First-principles data

Br₅Pb₂Rb in No. 140, neutral fluorine at an interstitial site, simulation box of 32 atoms / HSE / calculated max. energy gap near EF 3.570 eV / calculated energy gap between occupied and unoccupied states 0.000 eV [expt.: undoped Br5Pb2Rb (I4/mcm): optical gap = 3.42 eV (polarized optical absorption edge)]
Cl₆NbRb in No. 166 / r²SCAN / calculated max. energy gap near EF 2.226 eV / calculated energy gap between occupied and unoccupied states 2.226 eV
BaF₆RbRh in No. 216 / MGGAC / calculated max. energy gap near EF 3.422 eV / calculated energy gap between occupied and unoccupied states 3.422 eV
VMoF6 in R-3, neutral Mo-on-V antisite, 32-atom cell / HSE (remark: doubtful: two programs disagree under PBEsol) / calculated max. energy gap near EF 1.997 eV / M_tot per cell 21 μB
thortveitite-type indium digermanate, silicon dopant on a germanium site, 16.7% Si doping / r²SCAN / calculated max. energy gap near EF 2.910 eV / calculated energy gap between occupied and unoccupied states 2.910 eV [expt.: undoped In2Ge2O7 (C2/m): band gap = 4.43 eV]
H₆Li₄Ru in No. 167 / GGA-PBEsol / calculated max. energy gap near EF 2.341 eV / calculated energy gap between occupied and unoccupied states 2.341 eV
Cd₃KLiO₄ in No. 8 / DD-RSH-CAM / calculated max. energy gap near EF 3.103 eV / calculated energy gap between occupied and unoccupied states 3.103 eV
BiBrCa₄Te₂ in No. 139, selenium dopant on a tellurium site, 1 of 10 replaced / HSE / calculated max. energy gap near EF 1.854 eV / calculated energy gap between occupied and unoccupied states 1.854 eV
InGa2B2P5 in R3m, As substituting for P (site 5 of 5), 1 in 15 / HISS / calculated max. energy gap near EF 0.806 eV / calculated energy gap between occupied and unoccupied states 0.806 eV
MgZn7S7Te in P1, neutral Zn vacancy (site 3 of 7), 32-atom cell / LDA / calculated max. energy gap near EF 0.567 eV / calculated energy gap between occupied and unoccupied states 0.567 eV
MgScTaO5 in Amm2 / r²SCAN+rVV10 / calculated max. energy gap near EF 4.288 eV / calculated energy gap between occupied and unoccupied states 4.288 eV
GaI₂ (digallium tetraiodide) in No. 5, neutral gallium-site vacancy (4-fold site), simulation box of 48 atoms / r²SCAN (remark: doubtful) / calculated max. energy gap near EF 0.830 eV
K₂Te₃ (dipotassium tritelluride) in No. 62, selenium dopant on a tellurium site (6-fold site), 1 of 24 replaced / HSE / calculated max. energy gap near EF 1.187 eV / calculated energy gap between occupied and unoccupied states 1.187 eV
AgBC₄N₄ (silver tetracyanoborate) in No. 215, zirconium dopant on a silver site, 1 of 4 replaced / HSE / calculated max. energy gap near EF 3.647 eV / M_tot per cell 1 μB / largest atomic spin magnetic moment 0.529 μB
In2PbMnCl6 in R-3 / GGA-PBEsol / calculated max. energy gap near EF 1.515 eV / calculated energy gap between occupied and unoccupied states 1.515 eV
demicheleite-(Cl) (bismuth thiochloride), antimony dopant on a sulfur site, 12.5% Sb doping / HSE06@PBE / calculated max. energy gap near EF 1.042 eV / calculated energy gap between occupied and unoccupied states 0.565 eV / M_tot per cell 0.990 μB / largest atomic spin magnetic moment 0.168 μB [expt.: undoped BiSCl (Pnma): band gap = 1.89 eV (experimental value quoted from Springer Materials)]